DFT results

1. magnesium beryllium oxide (MgBeO2) (space group I-42d): r²SCAN volume 9.0 Å³/atom
2. lead yttrium telluride (PbY2Te4) (space group P2/m): HSE computed least direct gap 1.75 eV, computed band gap with spin-orbit coupling 1.32 eV
3. Lu-Sc-Ru compound LuScRu2 (space group Fm-3m): r²SCAN computed band gap 0.00 eV
4. Ge-II, (100) surface plane: r2SCAN+rVV10 surface energy 0.76 J/m2 [measured: Ge (Fd-3m): surface energy 1.06 J/m² ({111} implied)]
5. rhodium aluminum germanide (Rh4AlGe3) (space group R3), (10-11) surface plane: r²SCAN surface energy 1.31 J/m2
6. calcium palladium germanide (CaPd5Ge2) (space group Immm), (100) surface plane: r²SCAN surface energy 1.22 J/m2
7. LaI2F (space group P63/mmc): an estimate of Ce³⁺'s light (PBEsol ΔSCF and a learned potential's force constants) estimated Stokes shift of Ce³⁺ 0.16 eV, estimated width of each of Ce³⁺'s two emission bands at 300 K 157 meV
8. barium chromium oxide (Ba5Cr5O14) (space group P-3m1), (10-10) surface plane: r²SCAN work function 3.32 eV
9. sodium silver fluoride (NaAg4F5) (space group I4/m), H at an interstitial site: the study of a defect (r2SCAN+rVV10, against HSE06's band edges) defect's formation energy in mid-gap, under the growth that favours it 0.45 eV
10. zirconium tantalum carbide (ZrTaC) (space group Pnma): r²SCAN shear modulus 125 GPa, Young's modulus 309 GPa
11. GeIrO4 (space group Cmmm): r²SCAN formation energy -1.28 eV/atom
12. Ca-Cu-In compound CaCu6In6 (space group Immm): r²SCAN formation energy -0.16 eV/atom
13. Y-Ag-Al compound YAgAl2 (space group R-3m): r²SCAN computed band gap 0.00 eV
14. magnesium ruthenium oxide (MgRuO4) (space group P2/c), Na at an interstitial site: r²SCAN (remark: with one Mg atom pushed out of its site) volume that one added Na atom takes up 16.5 Å³
15. half-Heusler LiMgSb (space group F-43m): r²SCAN magnetic moment 0.00 μB/atom
16. strontium titanium nitride (Sr5Ti2N6) (space group P-1): HSE magnetic moment 0.00 μB/atom
17. CdGa2O4 spinel: G₀W₀@r2SCAN (with r2SCAN's spin-orbit coupling added) computed least direct gap by G0W0 with spin-orbit coupling 3.93 eV, computed excess of the least direct gap over the band gap by G0W0 with spin-orbit coupling 0.12 eV
18. Ta-Be compound TaBe2 (space group Fd-3m): r²SCAN formation energy -0.22 eV/atom
19. nickel beryllium germanide (Ni4Be3Ge) (space group P4/mmm), (112) surface plane: r²SCAN (remark: on (112), N next to Be and Ni, H to Ni) energy of NH3's fragments side by side in r2SCAN -1.21 eV
20. calcium titanium fluoride (CaTi2F10) (space group C2/m), (10-1) surface plane: r²SCAN surface energy 0.21 J/m2
21. Ga10Ge2O19 (space group P1): HSE computed band gap 3.81 eV
22. Ag2SeF6 (space group P4_2/mnm): HSE computed band gap 4.25 eV
23. Li-Ni-Cu compound LiNi4Cu7 (space group P4mm): r²SCAN density 8.53 g/cm³, energy above competing phases 29 meV/atom, cohesive energy 3.94 eV/atom, states at Fermi level 0.58 per eV per atom
24. rubidium praseodymium telluride (RbPr2Te3) (space group P-3m1): r2SCAN+rVV10 share of the equilibrium shape on {0001} 8.6 %
25. AgBSe2 (space group I-42d): r2SCANh formation energy -0.16 eV/atom
26. InGeS3 (space group P-31m): the study of doping limits (r2SCAN+rVV10, against HSE06's band edges) n-type doping limit below the conduction-band bottom -0.13 eV
27. Sc23MoSe24S24 (space group P1): r²SCAN (remark: the magnetic order is undecided) magnetic moment 0.04 μB/atom
28. Cs12Pb11SiBr24Cl12 (space group P1): r²SCAN formation energy -1.55 eV/atom
29. TiSn(BO3)2 (space group R-3): r²SCAN volume 11.1 Å³/atom
30. K2GeTe4 (space group P2_1/c), (100) surface plane: r2SCAN+rVV10 surface energy 0.15 J/m2
31. lithium chromium oxide (Li8CrO6) (space group P6_3cm): r2SCANh formation energy -2.10 eV/atom
32. lanthanum copper antimonide (LaCu2Sb2) (space group P4/nmm): r²SCAN magnetic moment 0.00 μB/atom